First-principles data

## Tl<sub>4</sub>AsP<sub>3</sub>S<sub>8</sub>Se<sub>8</sub> [C2]
PET-OMat-S (machine-learned potential) results
VRH shear modulus G: 6.76 GPa
VRH-averaged elastic modulus E: 16.56 GPa
ν<sub>VRH</sub>: 0.225
longitudinal wave velocity of the polycrystalline aggregate: 2.094 km/s
S-wave velocity of the polycrystalline material: 1.247 km/s
Debye temperature (elastic): 132.5 K

## ordered Hf<sub>0.25</sub>Zr<sub>0.5</sub>Ti<sub>0.25</sub>N [C2]
GGA-PBEsol results
volume: 11 A^3/atom

## SiO<sub>2</sub> [P2<sub>1</sub>2<sub>1</sub>2<sub>1</sub>], -1% biaxial strain in the (001) plane
HSE results
theoretical lowest direct band-gap energy E<sub>dir</sub>: 7.439 eV
experiment: unstrained SiO2 (P42/mnm): optical gap = 8.75 eV (single crystal, 290 K, optical absorption threshold)

## Ni<sub>2</sub>CuPb [Fm-3m]
GGA-PBEsol results
density of states within about 0.2 eV of the Fermi energy: 0.578 states/eV per atom
average electron speed at the Fermi level: 5.795 10⁵ m/s
elastic constant C<sub>11</sub>: 150.5 GPa
elastic constant C<sub>12</sub>: 155.5 GPa
elastic constant C<sub>44</sub>: 66.64 GPa

## NiTiO3 [R32], -3% biaxial strain in the (0001) plane
GGA-PBEsol results
remark: not the ground state
theoretical band gap: 0.2 eV

## ordered In<sub>0.5</sub>Ga<sub>0.5</sub>P [P3m1], -3% biaxial strain in the (0001) plane
MACE-MPA-0 (machine-learned potential) results
volume: 23 A^3/atom

## Ta2Ir5RuSi4 [I4/mmm]
r²SCAN results
E<sub>form</sub>: -0.6 eV/atom

## NaClF [I4/mmm], +1.6% biaxial strain in the (110) plane
PBEsol+D3(BJ) results
theoretical band gap: 1.8 eV